Computed values

Within r2SCAN+rVV10, Li2SnI6 (space group P-31c) is found to have an E_form of -0.78 eV/atom.

Within DFT (r2SCAN), the praseodymium palladium germanide Pr₃Pd₄Ge₄ (space group Immm) is found to have a B0 of 108 GPa.

Within DFT (r2SCAN), PtZn₂Ga intermetallic (space group Fm-3m) is found to have a density ρ of 11.17 g/cm^3, an E_compound − E_competing phases of 263 meV per atom, an E_coh per atom of 3.07 eV/atom and a density of states at the Fermi level of 0.30 per eV per atom.

Within DFT (r2SCAN), a (111) slab of Bi₇Al₈Mo(BO₃)₁₆ (space group C2) (remark: perhaps lowered by a distortion) is found to have a surface energy per unit area of 0.89 J/m².

When MoO3 (orthorhombic alpha-MoO3, Pnma) is measured, the smallest direct gap is 3.2 eV (nanostructure, diffuse reflectance spectroscopy). alpha-MoO₃ (space group Pnma) was studied in hybrid DFT (HSE06), where its calculated min. direct gap equals 4.27 eV.

A (011) slab of Hf₃V₂Ga₆ intermetallic (space group Pmmn) was studied in DFT (r2SCAN), where its WF equals 4.29 eV.

Within r2SCAN+D4, α-TiNBr (space group Pmmn) is found to have a net magnetization of 0.00 μ_B/atom.

Within r2SCAN+rVV10, NiGeSb (space group Pbca) is found to have a mean energy for a set of vacant lattice sites of 1.98 eV.

A neutral Ag vacancy (V_Ag) in neodymium silver selenide Nd₂AgSe (space group R-3m) was studied in r2SCAN+rVV10 (remark: 4f moments left out), where its ΔM_tot per vacancy equals 0.00 μB.

Within DFT (r2SCAN), the vanadium nickel arsenide VNiAs (space group Pnma) is found to have an E_form of -0.51 eV/atom.

Co₁₃Pd₂ intermetallic (space group P-1) was studied in DFT (r2SCAN), where its density ρ equals 9.31 g/cm^3, its E_compound − E_competing phases equals 45 meV per atom, its E_coh per atom equals 4.60 eV/atom and its density of states at the Fermi level equals 0.80 per eV per atom.

Hf₃Sn intermetallic (space group I4/mmm) was studied in DFT (r2SCAN), where its modulus of elasticity in shear equals 68 GPa and its E-modulus equals 171 GPa.

the calcium bismuth oxide CaBi₄O₉ (space group Cmc2₁) was studied in DFT (r2SCAN), where its E_form equals -1.44 eV/atom.

the iron tantalum sulfide FeTa₃S₆ (space group P6₃22) was studied in DFT (r2SCAN), where its density ρ equals 7.40 g/cm^3, its E_compound − E_competing phases equals -11 meV per atom, its E_coh per atom equals 5.79 eV/atom and its density of states at the Fermi level equals 0.34 per eV per atom.

Within r2SCAN+rVV10, Bi₃W₂SbO₁₂ (space group P1) is found to have a me* of 1.52 m0.

The (001) surface of Sr2RuNbO6 (space group I4/m) was studied in DFT (r2SCAN) (remark: perhaps lowered by a distortion), where its surface energy per unit area equals 1.35 J/m².